Cu2I3 (R-3c), at 8 GPa by MACE-MPA-0 (machine-learned potential) -> volume 23.9 Å³ per atom
ordered Sn0.5Si0.5O2 (C2), under biaxial strain of +1.5% in the (100) plane by vdW-DF-cx -> hole mass (harmonic mean over directions) 1.841 m_e
K2PtC2 (potassium platinum carbide) (P-3m1), +5.4% shear deformation between [11-20] and [1-100] by PBE -> mean electron effective mass 0.25 electron masses
ordered Si0.5Ge0.5 (C2/c) by TASK -> calculated band gap 1.08 eV [lab value: Si0.5Ge0.5 (alloy, amorphous): optical gap = 1.43 eV (film, hydrogenated a-Si,Ge:H, about 50 at.% Ge, magnetron sputtered, Tauc plot)]
ordered Sn0.75Ge0.25O2 (C2/m), ε_biax = +3% in the (001) plane, all other strains zero by PBEsol -> calculated smallest direct gap 0.204 eV
rhombohedral Bi2Se3 (R-3m), under biaxial strain of +2% in the (0001) plane by GFN1-xTB (tight binding) (remark: without LO-TO splitting) -> highest zone-center phonon frequency 202 cm⁻¹ [lab value: unstrained Bi2Se3 (R-3m): highest zone-centre phonon = 174.5 cm⁻¹ (single crystal, Raman scattering)]
cubic CdTe by PBE -> shear modulus (Hill average) 13.36 GPa, Young's modulus (Hill average) 35.61 GPa, elastic constant C11 46.45 GPa, elastic constant C12 30.04 GPa, elastic constant C44 18.52 GPa [lab value: shear modulus = 13.9 GPa (polycrystal), Young's modulus = 36.52 GPa (cubic), C11 = 53.3 GPa (zinc blende), C12 = 37 GPa (zincblende), C44 = 20.95 GPa (zincblende, 77 K)]
cubic CsI by PBE -> volume 50.9 Å³ per atom [lab value: volume = 47.62 Å³/atom (diffraction)]
LuLaRu6Si4 (lutetium lanthanum ruthenium silicide) (P6/mmm), under biaxial strain of -1% in the (0001) plane by PBEsol -> volume 15.8 Å³ per atom
ordered ReSe1.5Te0.5 (P3m1), at the lattice parameters of W2Se3Te by WC -> density of states within about 0.2 eV of the Fermi level 0.832 states/eV per atom, spin polarisation near the Fermi level 9.69 %, largest spin moment on one atom 0.219 μB
ordered In0.5Al1.5O3 (R3) by GW (G0W0 from PBE) -> calculated band gap 5.83 eV
PbZnSe2 (lead zinc selenide) (R-3m), at the lattice parameters of PbCdSe2 by PBEsol -> density of states within about 0.2 eV of the Fermi level 0.036 states/eV per atom, elastic constant C11 52.99 GPa, elastic constant C12 42.19 GPa, elastic constant C13 28.08 GPa, elastic constant C33 75.36 GPa, elastic constant C44 14.89 GPa
BaSnHf2O6 (barium tin hafnium oxide) (P4/mmm) by MACE-MPA-0 (machine-learned potential) -> formation energy -3.06 eV per atom
Cs2KInI6 (cesium potassium indium iodide) (Fm-3m), under biaxial strain of -1.2% in the (001) plane by r2SCAN (remark: doubtful) -> hole mass (harmonic mean over directions) 1.166 m_e
In2GaAs3 (indium gallium arsenide) (I-4m2), under biaxial strain of -2.4% in the (001) plane by LDA -> calculated band gap 0.00 eV
zinc blende SiC, +3.6% [110] uniaxial strain, lateral dimensions fixed by GLLB-SC -> calculated smallest direct gap 5.157 eV [lab value: unstrained SiC (3C, F-43m): smallest direct gap = 6.0 eV (298 K)]